DFT results

formula & symmetry & system & experiment & theory & remark & result \\
\hline
Fe$_{2}$CrO$_{4}$ & #74 & transition: Curie & Fe2CrO4 (spinel, Fd-3m): Curie temperature = 473 K & r²SCAN+U fit to orders, Monte Carlo & - & Curie temperature from energy mapping 379 K \\
SrYMnH$_{6}$ & #129 & - & - & PBE & - & density ρ 4.26 g/cm^3; energy above the lowest-energy combination of other phases -44 meV per atom; cohesive energy 3.12 eV/atom \\
LiAlGeO$_{4}$ & #74 & - & - & r²SCAN & - & rigidity modulus 102.9 GPa; E-modulus 255 GPa \\
IrVO$_{4}$ & #47 & - & - & r²SCAN & - & density ρ 8.30 g/cm^3; energy above the lowest-energy combination of other phases 33 meV per atom; cohesive energy 5.63 eV/atom; density of states at the Fermi level 0.30 per eV per atom \\
MnFeCo & Pnma & - & - & r²SCAN & - & maximum atomic magnetic moment μ$_{max}$ 3.48 μB; spontaneous magnetization 2.54 T; unsigned degree of spin polarisation at E$_{F}$ 55 %; ferromagnetic stabilization energy relative to the lowest competing magnetic order 82 meV per magnetic atom \\
Y$_{3}$Co$_{3}$Fe$_{2}$O$_{12}$ & #230 & - & - & r²SCAN+U & - & V/N 11.8 A^3/atom \\
α-NaFeO2-type KBiSe$_{2}$ & - & - & - & a Pourbaix diagram (r²SCAN+rVV10, with tabulated energies of ions and oxides) & - & maximum fraction of atoms other than O and H dissolved or released as gas at pH 7 between −0.7 and 0.7 V 75 %; volume of oxygen-bearing solid products relative to the original volume at the maximum Pourbaix decomposition energy (pH 7, −0.7 to 0.7 V) 0.0; maximum Pourbaix decomposition energy at pH 7 from −0.7 to 0.7 V 0.62 eV/atom \\
TaPdSi & Pnma & - & - & PBE & - & density ρ 11.48 g/cm^3; energy above the lowest-energy combination of other phases 27 meV per atom; cohesive energy 6.08 eV/atom; density of states at the Fermi level 0.56 per eV per atom \\
LiFeF$_{4}$ & #82 & - & - & r²SCAN+U & - & density ρ 1.59 g/cm^3; energy above the lowest-energy combination of other phases 153 meV per atom \\
Ir$_{2}$PdB$_{3}$ & #194 & - & - & r²SCAN & - & density ρ 13.49 g/cm^3; energy above the lowest-energy combination of other phases 138 meV per atom; cohesive energy 6.26 eV/atom; density of states at the Fermi level 0.38 per eV per atom \\
CuCoF$_{6}$ & #12 & - & - & r²SCAN+U & - & density ρ 4.05 g/cm^3; energy above the lowest-energy combination of other phases 11 meV per atom \\
LiB$_{4}$F$_{13}$ & #1 & - & - & evGW0 & - & theoretical bandgap 14.90 eV \\
Ra2LaBiO6 & Fm-3m & - & - & r²SCAN & - & net magnetic moment μ 0.00 Bohr magnetons per atom \\
SrTiF6 & R-3m & - & - & PBEsol & - & E$_{form}$ -3.63 eV/atom \\
CuCoMnF6 & P1 & - & - & r²SCAN+U & - & net magnetic moment μ 0.78 Bohr magnetons per atom \\
C15 NpOs$_{2}$ & - & - & - & PBEsol & - & energy to promote an f electron to empty band states (Hubbard-I limit) 4.1 eV \\
CsAu$_{3}$P$_{2}$H$_{2}$ & #164 & - & - & HSE06 & - & theoretical bandgap 2.34 eV \\
Ba2InO2N & Cmc21 & - & - & r²SCAN+rVV10 & - & E$_{form}$ -1.77 eV/atom \\
spinel ZnSc$_{2}$Te$_{4}$ & - & - & - & r²SCAN+rVV10 & - & V/N 29.6 A^3/atom \\
AlSiSe & R-3m & - & - & HSE06 & - & theoretical bandgap 1.76 eV \\
CsMnF$_{4}$ & #189 & - & - & r²SCAN+U+rVV10 & - & theoretical bandgap 1.51 eV \\
Na$_{2}$BeSiO$_{4}$ & #7 & - & Na2BeSiO4 (Pca21): volume = 10.51 Å³/atom (diffraction) & r²SCAN & - & V/N 10.6 A^3/atom \\
LiV$_{4}$O$_{8}$ & #12 & - & - & r²SCAN+U & - & E$_{form}$ -2.44 eV/atom \\
BeSi$_{4}$As$_{2}$ & #141 & - & - & HSE06 & - & theoretical lowest direct bandgap 1.16 eV \\
Sr3NiRu2O9 & P-3c1 & - & - & HSE06 & - & net magnetic moment μ 0.00 Bohr magnetons per atom \\
HfTiNbB$_{6}$ & #187 & - & - & r²SCAN & - & K$_{0}$ 270 GPa \\
Cs$_{2}$As$_{4}$O$_{7}$ & #5 & - & - & r²SCAN & - & V/N 22.6 A^3/atom \\
RbNaV$_{2}$O$_{6}$ & #2 & - & - & r²SCAN & - & V/N 17.8 A^3/atom \\
Hf5Al3 & P63/mcm & - & - & r²SCAN & - & density ρ 10.04 g/cm^3; energy above the lowest-energy combination of other phases 49 meV per atom; cohesive energy 5.66 eV/atom; density of states at the Fermi level 0.80 per eV per atom \\
YAuSn & #160 & pair: Sn Y & - & PET-MAD, in a cluster expansion on structures that the potential relaxed and DFT didn't & or higher & order–disorder temperature T$_{OD}$ from a cluster expansion (CE) of ML-potential energies 4000 K; temperature for complete loss of chemical long-range order from an MLIP cluster expansion (CE) 4000 K \\
In$_{2}$W$_{3}$O$_{12}$ & #13 & - & - & r²SCAN & - & E$_{form}$ -2.17 eV/atom \\
KNb(BO$_{3}$)$_{2}$ & #166 & - & - & HSE06 & - & theoretical lowest direct bandgap 3.83 eV \\